First-principles data

We ran rev-vdW-DF2 on V_N^{0} (site 2 of 3) in hexagonal ordered Ta0.2Nb0.8N (P-6m2, #187) (40-atom cell) and found that its electronic DOS in a window of about ±0.4 eV centered on the Fermi energy is 0.246 states/eV per atom.

We ran revPBE on tetragonal InPt5P (P4/mmm, #123) and found that its electronic DOS in a window of about ±0.4 eV centered on the Fermi energy is 0.247 states/eV per atom.

We ran HSE06@PBE on a free-standing 2D crystal of monoclinic ordered Sb2Se1.5Te1.5 (Cm, #8) (1 layer) (remark: doubtful) and found that its ionization potential is 5.31 eV.

When V_Mo^{0} in A15 AlMo3 (32-atom cell) is calculated with PBE, the electronic DOS in a window of about ±0.4 eV centered on the Fermi energy is 0.580 states/eV per atom.

When Zn_Ga (6-fold site) in monoclinic ordered In0.5Ga0.5Sb (Cm, #8) (1 in 8) is calculated with r2SCAN+rVV10 (remark: doubtful: it includes the strain energy of another functional's geometry), the substitution energy is 0.10 eV.

When a free-standing 2D crystal of 2H-tungsten ditelluride (1 layer) is calculated with PBE, the computed bandgap energy is 1.11 eV. In experiments on WTe2 (1T' monolayer, Pmn21), the band gap is 0.06 eV (monolayer, film, doped, ARPES).

When a monoclinic NiPdGeSi(010) slab (P2_1/m, #11) (3.4 Å film) is calculated with r2SCAN, the electronic DOS in a window of about ±0.2 eV centered on the Fermi energy is 0.431 states/eV per atom.

When the (100) surface of InGaN2 (Pmn21) (6.8 Å film) is calculated with PBEsol, the ionization potential is 5.60 eV.

We ran PBEsol on a MnP-type platinum silicide(100) slab (5.6 Å film) and found that its average nearest-neighbor distance is 2.371 Å, its film thickness t from the outermost nuclear positions is 4.527 Å and its shortest nearest-neighbor distance is 2.357 Å.

We ran PBEsol on a tetragonal lithium indium oxide(110) slab (9.2 Å film) and found that its ionization potential is 5.47 eV.

We ran revPBE on the (110) surface of MgO (F-43m) (21.2 Å film) and found that its ionization potential is 5.34 eV. In the lab, MgO (Fm-3m) shows an ionisation energy of 6.7 eV (MIES).

We ran HSE06 on a (001) film of Cu2S (about 8 Å thick, with Au for the outermost Cu) and found that its computed minimum direct band gap is 1.944 eV.

When the (100) surface of In2O3 (Pbcn) (15.9 Å film) is calculated with vdW-DF-C09, the EA is 5.02 eV. In experiments on In2O3 (Ia-3), the electron affinity is 4.5 eV.

We ran LDA on a sheet of Zr2Se3Te (Cm) (2 layers) and found that its computed bandgap energy is 0.00 eV.

When a rhombohedral AlInPSb(11-20) slab (R3m, #160) (4.3 Å film) is calculated with PBE+D3(BJ) (remark: doubtful: it includes the strain energy of another functional's geometry), the surface energy σ is 0.63 J/m2.

When a free-standing 2D crystal of monoclinic ordered GeS0.5Se0.5 (P2_1/m, #11) (4 layers) is calculated with HSE06@PBE, the computed bandgap energy is 1.60 eV. As measured, bulk GeS0.5Se0.5 (alloy, Pnma) has a band gap of 1.38 eV (polarised absorption and photoreflectance).

When Pb_In in trigonal InSc2N3 (P-3m1, #164) (1 in 6) is calculated with PBE, the substitution energy is 2.14 eV.

We ran PBE on Fe_Ni in hexagonal CuNi (P-6m2, #187) (1 in 18) and found that its substitution energy is 0.08 eV.

When the (100) surface of Co3Al8 (C2/m) (8.0 Å film) is calculated with LDA, the WF is 4.07 eV.

We ran PBEsol on a (110) film of YNbPd (about 9 Å thick, with Au for the outermost Pd) and found that its average nearest-neighbor distance is 2.732 Å, its thickness t measured between outermost atomic centres is 7.658 Å and its substituent–host NN distance in the slab is 2.732 Å.

We ran PET-OMat-S (machine-learned potential) on In5GaP5Sb (P3m1) and found that its c44 is 24.91 GPa, its polycrystalline Poisson's ratio ν (Hill average) is 0.284 and its empirically estimated Vickers hardness is 4.106 GPa.

We ran mBJ on MgCd3Zn4O8 (R-3m) and found that its computed bandgap energy is 2.10 eV.

We ran LDA on Sb_Sn in hexagonal MoSnSe4 (P-6m2, #187) (1 in 4) (remark: doubtful: it includes the strain energy of another functional's geometry) and found that its substitution energy is 0.32 eV.

We ran optB88-vdW on a tetragonal IrLaGe3(100) slab (I4mm, #107) (8.8 Å film) (remark: doubtful) and found that its electronic DOS in a window of about ±0.2 eV centered on the Fermi energy is 0.456 states/eV per atom.